Simulation summary

crystal, space group, case, functional, remark, result, expt.
Zn2V2SiO7, P-42_1m, -, DFT (r2SCAN), -, net spin moment 0.0 μ_B/atom, -
Ga2AlN3, P3m1, -1.5% uniaxial strain along [11-20], DFT (LDA), -, lowest zone-centre optic mode frequency (negative when imaginary) 120.2 cm-1; mean electronic dielectric constant ε∞ 5.230; directionally averaged long-wavelength refractive index 2.287, -
HgMg2Se3, P-3m1, -, RPBE, -, cell volume per atom 23 Å³ per atom, -
RuPd2NiGe2, P-4m2, +0.5% biaxial strain in the (001) plane, DFT (PBEsol), -, a 3.652 Å; cell parameter along the c axis 6.378 Å; ρ_calc 10.11 g cm⁻³; average nearest-neighbor distance ⟨dNN⟩ 2.424 Å; shortest Ru–X distance (X in the first shell) 2.420 Å; d_max from Ru to its first coordination shell 2.583 Å, -
Cd6SeSTe4, P3, -, DFT (PBE), -, calculated band gap 0.4 eV, -
Al2O2Se, I4/mmm, -, DFT (r2SCAN), -, density of electronic states g(E) within roughly 0.2 eV on either side of the Fermi level 0.130 states/eV per atom, -
InGaNAs, R3m, -2% biaxial strain in the (0001) plane, DFT (LDA), -, density of electronic states g(E) within roughly 0.2 eV on either side of the Fermi level 0.124 states/eV per atom, -
Li2AsPS6, Cm, (100)-plane biaxial strain: +3%, DFT (PBE), -, reciprocal of the direction-averaged inverse hole effective mass 1.103 m₀; total energy per atom referenced to zero strain 2.526 meV atom⁻¹; ⟨σ∥⟩ (tension positive) 0.551 GPa, -
rock-salt aluminium arsenide, Fm-3m, -, DFT (PBE), -, cell volume per atom 19 Å³ per atom, AlAs (F-43m): volume = 22.67 Å³/atom (diffraction)
Cu2InGaO4, P-3m1, +2.25% shear strain between [1-100] and [0001], hybrid DFT (HSE06), -, calculated direct band gap 3.014 eV, -
Sr2RuTaO6, P4/mmm, -0.8% biaxial strain in the (001) plane, SevenNet-0 (machine-learned potential), -, total energy per atom referenced to zero strain 1.601 meV atom⁻¹; ⟨σ∥⟩ (tension positive) -2.488 GPa, -
NiAs-type baria, P6_3/mmc, -2.4% [1-100] uniaxial strain, r2SCAN+D4, doubtful, reciprocal of the direction-averaged inverse hole effective mass 0.941 m₀, -
Ru5Pt, Pmmn, (001)-plane biaxial strain: -0.75%, DFT (PBEsol), -, cell volume per atom 13 Å³ per atom, -
Ge2Bi2Te5, Cm, "+3% (010) biaxial strain, out-of-plane dimension fixed", optB88-vdW, -, calculated band gap 0.3 eV, -
Cu2GaScO4, P-3m1, -, DFT (r2SCAN), -, lowest zone-centre optic mode frequency (negative when imaginary) 52.46 cm-1, -
InGa2P3, Cm, +0.75% [100] uniaxial strain, DFT (PBE), -, CBM effective mass 0.16 m₀, -